Simulation summary

At the r2SCAN+D3(BJ) level, Sb2AsS2 in C2/m (+4.5% biaxial strain in the (100) plane, other dimensions held) shows a calculated band gap of 0.69 eV.

At the HSE06 level, MgSc2SnO6 in P-6m2 shows a formation energy of -2.78 eV per atom.

At the HSE06 level, As1 Li1 S1 Se1 in Cm ((100) biaxial strain, ε∥ = +1%, ε⊥ = 0) shows a calculated band gap of 0.94 eV.

According to LAK, Al5 As5 In1 Sb1 in P3m1 has a median energy of the optical transitions of 4.649 eV.

At the PBEsol level, S6 V5 in P-31c shows a calculated band gap of 0.00 eV.

According to PET-OMat-S (machine-learned potential), Ca8 Ir1 in Fm-3m has a longitudinal speed of sound in a polycrystal of 3.519 km/s, a transverse speed of sound in a polycrystal of 1.921 km/s and an elastic Debye temperature of 188.5 K.

According to r2SCAN+SOC, Nb1 Pt3 in Pm-3m (ε_[001] = +0.75%, uniaxial) has a calculated band gap of 0.00 eV.

According to TPSS, ordered Cd0.2Hg0.8Se0.4Te0.6 in C2/m (remark: doubtful: it includes the strain energy of another functional's geometry) has a formation energy of -0.10 eV per atom.

According to OFR2, Cr2Co3Cu in P4/mmm has a magnetic moment of 0.16 μB per atom.

According to HSE06, Au2 Pb1 Sn3 in Pn-3m (remark: without LO-TO splitting) has a highest zone-center phonon of 129 cm⁻¹.

At the PBEsol level, Ba3 C3 N3 Rh1 in P63/m (ε_[11-20] = +0.8%, uniaxial) shows a volume of 21.1 Å³ per atom.

According to v2-sregTM, MnSn2 in I4/mcm (+2.4% uniaxial strain along [001]) has a density of states within about 0.2 eV of the Fermi level of 0.512 states/eV per atom, a spin polarisation near the Fermi level of -25.32 % and a largest spin moment on one atom of 2.430 μB. Experimentally, unstrained MnSn2 (I4/mcm) has an ordered moment of 2.33 μB (for Mn).

At the AM05 level, Ag1 Lu1 S1 Se1 in C2/m shows a hole mass (harmonic mean over directions) of 0.345 m_e.

At the PET-OMat-S (machine-learned potential) level, Mn1 O3 Zr1 in R3c (under biaxial strain of +1.5% in the (0001) plane) shows an energy relative to the unstrained cell of 4.834 meV/atom and a mean in-plane stress, positive in tension of 4.173 GPa.

According to PET-OMAD-S (machine-learned potential), Hf1 In1 Rh1 Ru1 in P-43m (under biaxial strain of -1.5% in the (111) plane) has a volume of 15.9 Å³ per atom.

At the GW (G0W0 from PBE) level, ε-iron monosilicide in P213 shows a calculated smallest direct gap of 0.298 eV. Experimentally, it has a smallest direct gap of 0.08 eV (single crystal, 4.2 K, infrared reflectivity and THz spectroscopy).

At the PBEsol level, Bi2 Mn3 O2 Sr2 in I4/mmm (FM state) shows a density of states within about 0.4 eV of the Fermi level of 0.576 states/eV per atom, a spin polarisation near the Fermi level of -8.39 % and a largest spin moment on one atom of 3.767 μB.

According to LDA, Hf1 Mg2 Pb1 in P4/mmm has a volume of 20.7 Å³ per atom.

At the r²SCAN level, ordered Sr0.5Ca0.5InAlTe4 in P422 shows a bulk modulus of 26 GPa.

According to BEEF-vdW, Al6 Sc1 Y2 Zn6 in Fmmm (ε_[001] = -1.2%, uniaxial) has a density of states within about 0.4 eV of the Fermi level of 0.285 states/eV per atom.

At the v2-sregTM level, Co5 W1 in Cmmm (under biaxial strain of +2.4% in the (001) plane) shows a density of states within about 0.2 eV of the Fermi level of 0.978 states/eV per atom, a spin polarisation near the Fermi level of -49.48 % and a largest spin moment on one atom of 1.460 μB.

According to PBEsol, ordered Sn0.25Ge0.75 in R3m has a volume of 25.7 Å³ per atom.

According to PET-OMat-S (machine-learned potential), Hf15 Ru1 in Pm-3m has a longitudinal speed of sound in a polycrystal of 3.235 km/s, a transverse speed of sound in a polycrystal of 1.572 km/s and an elastic Debye temperature of 188.4 K.

At the PET-OMat-S (machine-learned potential) level, Mg7 P3 in P63mc shows a lowest optical phonon at the zone centre (negative if imaginary) of 71.06 cm⁻¹.